Simulation summary

crystal  symmetry  case  method  remark  result  lab value
PtSSe  -  sheet, +2% biaxial strain in its plane  PBEsol  doubtful  electron affinity (EA) 4.94 eV  -
Co2NiPt3  P-3m1  -  EAM (force field)  -  bulk elastic modulus 225 GPa  -
Ga2TeSe  P-6m2  -  rSCAN  -  conduction-band effective mass 0.14 m₀  -
W3S4Se2  -  sheet, -1.2% biaxial strain in its plane  LDA  doubtful  ionization potential 5.48 eV  -
SnGeTiSiO8  Imm2  -  PBE  -  orientationally averaged effective hole mass (harmonic average) 1.653 m₀  -
SnRbCsI6  F-43m  -  r2SCAN+D3(BJ)  -  enthalpy of formation -1.29 eV per atom  -
MgTbCo  Pnma  -  PBE  -  enthalpy of formation -0.11 eV per atom  -
C14 Mn2Ta  -  -  MACE-MPA-0 (machine-learned potential)  -  average volume per atom 13.0 Å³ per atom  volume 13.26 Å³/atom (diffraction)